Simulation summary

| compound | space group | case | method | remark | result | experimental value |
|---|---|---|---|---|---|---|
| TiTaSi4 | Amm2 | +1% strain applied along the [010] axis | MACE-MPA-0 (machine-learned potential) | - | elastic strain energy 1.078 meV per atom; uniaxial stress (tension positive) 2.377 GPa | - |
| Sn2CGe | R3m | - | PET-OMat-S (machine-learned potential) | - | arithmetic mean of the Voigt and Reuss shear moduli 29.90 GPa; polycrystalline Young's modulus (Hill) 77.33 GPa; elastic stiffness constant C11 95.90 GPa; elastic stiffness constant C12 41.79 GPa; elastic stiffness constant C13 40.77 GPa; elastic stiffness constant C33 125.2 GPa | - |
| PtNiGeSi | Pmc21 | - | PET-OMat-S (machine-learned potential) | - | volume per atom 14.5 Å^3/atom | - |
| A-type Y2O3 | P-3m1 | -2% biaxial strain in the (10-10) plane | HSE06@PBE | - | computed E_g (direct) 6.466 eV | unstrained Y2O3 (Ia-3): band gap = 5.8 eV |
| Ru2PtNi9 | P4/mmm | - | r²SCAN | - | DOS near E_F (about ±0.4 eV) 0.998 states/eV per atom; spin polarisation near the Fermi level -53.35 %; maximum site-projected spin moment 1.862 μB | - |
| HfGeN2 | C2/m | - | PBEsol | - | computed band gap 0.60 eV | - |
| CsCrMo2O8 | P-3m1 | - | PBE+U | - | volume per atom 19.8 Å^3/atom | - |
| BeCd3Zn2S6 | P3m1 | - | PBEsol | - | static k value 9.6 | - |
| Sr2NbSnO6 | P4/mmm | - | LAK | doubtful: it includes the strain energy of another functional's geometry | heat of formation -2.78 eV per atom | - |
| ferroelectric lithium tantalate | - | - | LAK | - | heat of formation -3.06 eV per atom | formation enthalpy = -1416 kJ/mol (rhombohedral, powder, 298 K, oxide melt solution calorimetry with thermochemical cycle) |
| TiHf3C3N | R3m | biaxially strained by +0.5% in the (0001) plane | MACE-MPA-0 (machine-learned potential) | - | elastic strain energy 1.113 meV per atom; mean in-plane stress σ_∥ (positive = tensile) 2.991 GPa | - |
| GeSi7C8 | P3m1 | -1% uniaxial strain along [0001] | r²SCAN | - | volume per atom 10.4 Å^3/atom | - |
| LiNbO3-type zinc metagermanate | - | biaxially strained by +2% in the (0001) plane | PBE+D3 | - | m_e* 0.17 m₀ | - |
| MnFeCo | I4mm | - | vdW-DF-cx | - | net spin moment 0.00 μB per atom | - |
| SnSSe | R3m | +1.6% uniaxial strain along [1-100] | PBEsol | - | elastic strain energy 1.188 meV per atom; uniaxial stress (tension positive) 0.986 GPa | - |
| In2O3 | R-3c | at 15 GPa | PBEsol | - | volume per atom 11.7 Å^3/atom | In2O3 (R-3c) at ambient pressure: volume = 12.61 Å³/atom (diffraction) |
| Sc2SrSnO6 | R3 | - | PBE | - | density 4.895 g cm⁻³; mean NN distance 2.112 Å; length of lattice vector a 5.580 Å; c lattice constant 14.80 Å; Sr-site bond length averaged over the 3 nearest neighbours 2.424 Å | - |
| VBC | P-6m2 | biaxially strained by +1.2% in the (11-20) plane | r²SCAN | - | DOS near E_F (about ±0.2 eV) 0.568 states/eV per atom; average electron speed at the Fermi level 4.268 10⁵ m/s | - |
| In2Ga2P3As | R3m | - | r²SCAN | - | volume per atom 23.6 Å^3/atom | - |
| Nb4TaN5 | P-6m2 | -2% strain applied along the [0001] axis | PBE | - | DOS near E_F (about ±0.2 eV) 0.115 states/eV per atom | - |
| AuO2 (gold dioxide) | P42/mnm | - | SevenNet-0 (machine-learned potential) | doubtful: it includes the strain energy of another functional's geometry | heat of formation 0.09 eV per atom | - |
| GeSnO2 | Pmm2 | - | LDA | doubtful: it includes the strain energy of another functional's geometry | heat of formation -1.30 eV per atom | - |
| HfSeTe | P-6m2 | on the lattice of MoSeTe | PBE+D3(BJ) | - | DOS near E_F (about ±0.2 eV) 0.688 states/eV per atom | - |
| Ge2Bi2Te5 | Cm | biaxially strained by +1% in the (010) plane | PET-OMAD-S (machine-learned potential) | - | volume per atom 31.9 Å^3/atom | - |